Calculated properties

Q: What does r2SCAN give for Ni2Nb8O15 (space group #15)?
A: The magnetic moment is 0.00 Bohr magnetons per atom.

Experiment gives Mg3P2 (Ia-3) a band gap of 1.6 eV (approximate value).
Q: What does HSE06 give for anti-bixbyite Mg3P2?
A: The calculated band gap E_g is 2.24 eV.

Q: What does r2SCAN give for the (10-1) surface of Ca2GaGeN (space group P21/m)?
A: The surface energy per unit area is 0.89 J/m².

Task: estimate the diffusion Monte Carlo on cohesion (with LDA's fixed nodes) result for SiAs4S8 (space group #216).
Answer: atomisation energy per atom calculated with diffusion QMC 3.18 eV per atom

Q: What does r2SCAN give for BiCu3Ni4O12(211) (space group #204)?
A: The surface energy per unit area is 1.35 J/m².

Experiment gives Dy2Mo2O7 (Fd-3m) a band gap of 0.17 eV (single crystal, 10 K, optical conductivity).
Task: estimate the PBEsol+DMFT at 600 K with U = 3.4 eV, paramagnetic result for Dy2Mo2O7 (space group Fd-3m) (u: 3.4, double counting: following, bands: pbesol, kelvin: 600) (remark: 4f levels left out; 4f moments left out).
Answer: DMFT bandgap E_g in the PM phase 0.0 eV, DMFT mass renormalization 3.95, Sommerfeld constant per formula unit calculated within DMFT 123.3 mJ/(mol K²), largest PM-state long-lived site magnetic moment along one axis calculated with DMFT 1.66 Bohr magnetons and maximum DMFT instantaneous local moment √⟨m_z²⟩ 2.14 Bohr magnetons

Q: What does r²SCAN+U give for the (10-4) surface of Mn3(AsO4)2 (space group P21/c)?
A: The surface energy per unit area is 0.52 J/m².

Task: estimate the r²SCAN+rVV10 result for LiCaSb (space group Pnma).
Answer: volumetric mass density 3.85 g/cm³, energy above the lowest-energy combination of other phases -89 meV per atom and atomisation energy per atom 3.32 eV per atom

Task: estimate the the RPA on formation and cohesion (on r²SCAN's orbitals) result for La3RuIn (space group #194) (remark: from fcc In).
Answer: energy of formation from the elements within the RPA -0.29 eV per atom

Task: estimate the r²SCAN+U+rVV10 result for BaCu4VO(PO4)4 (space group #90).
Answer: max. atomic moment 0.73 Bohr magnetons, magnetization 0.00 T and energy of the lowest non-ferromagnetic order relative to the ferromagnetic state -9 meV per magnetic atom

Q: What does r2SCAN give for Mn5Ga2B2 (space group #64)?
A: The max. atomic moment is 2.79 Bohr magnetons, the magnetization is 0.00 T, the absolute spin polarisation at the Fermi level is 0.00 % and the energy of the lowest non-ferromagnetic order relative to the ferromagnetic state is -69 meV per magnetic atom.

Q: What does r2SCAN give for MnCo2Ga3 (space group P-3m1)?
A: The V/N is 12.5 A^3/atom.

Task: estimate the r2SCAN result for ScRuSi (space group Pnma).
Answer: E_f -0.93 eV per atom

Q: What does r2SCAN give for LiFe3Ni12 (space group #123)?
A: The magnetic moment is 1.07 Bohr magnetons per atom.

Task: estimate the r2SCAN result for D019 Ti3Ga.
Answer: calculated band gap E_g 0.00 eV

Q: What does r²SCAN+rVV10 give for AgCd2InS4 (space group #8)?
A: The calculated min. direct gap is 0.57 eV.

Q: What does r2SCAN give for Ce3OsSi(113) (space group #69)?
A: The workfunction is 2.83 eV.

Task: estimate the r2SCAN result for cubic double perovskite Sr2AlTaO6.
Answer: E_f -3.37 eV per atom

Task: estimate the DD-r²SCANH with spin-orbit coupling result for Rb2SnTe5 (space group #140).
Answer: offset of the lowest direct gap above the band gap computed with DD-r²SCANH 0.03 eV

Task: estimate the r²SCAN+rVV10 result for Bi2O2(SO3) (space group #1).
Answer: bulk modulus K 56 GPa

Experiment gives GaP (zinc-blende, F-43m) a surface energy of 1.9 J/m² ((110) face).
Q: What does r2SCAN give for 2H-GaP(10-13)?
A: The surface energy per unit area is 1.01 J/m².

Q: What does HSE06+D3 give for Na2PtSe2 (space group Cmc21)?
A: The E_f is -0.97 eV per atom.

Q: What does r2SCAN give for Hf3AlO (space group #63)?
A: The volumetric mass density is 11.66 g/cm³, the energy above the lowest-energy combination of other phases is 54 meV per atom, the atomisation energy per atom is 6.41 eV per atom and the DOS at the Fermi level is 0.47 per eV per atom.

Task: estimate the r²SCAN+U result for the (10-2) surface of NiGeO2 (space group P21) (remark: perhaps lowered by a distortion).
Answer: surface energy per unit area 0.67 J/m²